Rb2O2H2SeCl4 (Cmc21): theory against experiment

Volume: calculated: r2SCAN 21.87 Å³/atom | measured: 21.79 Å³/atom (296 K, diffraction)